HSE06 gives ordered Ba0.5Ca0.5O (P6_3/mmc) a volume of 16.9 Å³/atom.
r2SCAN gives Ta$_{2}$AuGa (Cmm2) a volume of 17.1 Å³/atom.
PBEsol gives VMo$_{2}$SiC$_{4}$ (P3m1) a volume of 11.6 Å³/atom.
PET-OMAD-S (machine-learned potential) gives Ta$_{2}$O$_{5}$ (Cmmm) (biaxially strained by +1% in the (001) plane) a volume of 14.0 Å³/atom. In the lab, unstrained Ta2O5 (Pmmm) shows a volume of 12.73 Å³/atom (diffraction).
LDA predicts that Sr$_{2}$SH$_{2}$ (I4/mmm) has a volume of 17.7 Å³/atom.
MACE-MPA-0 (machine-learned potential) gives SrLi2SiTe4 (I-42m) (+2.4% biaxial strain in the (001) plane) a volume of 30.7 Å³/atom.
PBEsol gives Ti$_{2}$VMoN$_{2}$ (Imm2) (-3% uniaxial deformation along [001]) a volume of 11.5 Å³/atom.
HISS predicts that SrAu$_{4}$ZnIn (I-4m2) has a volume of 20.3 Å³/atom.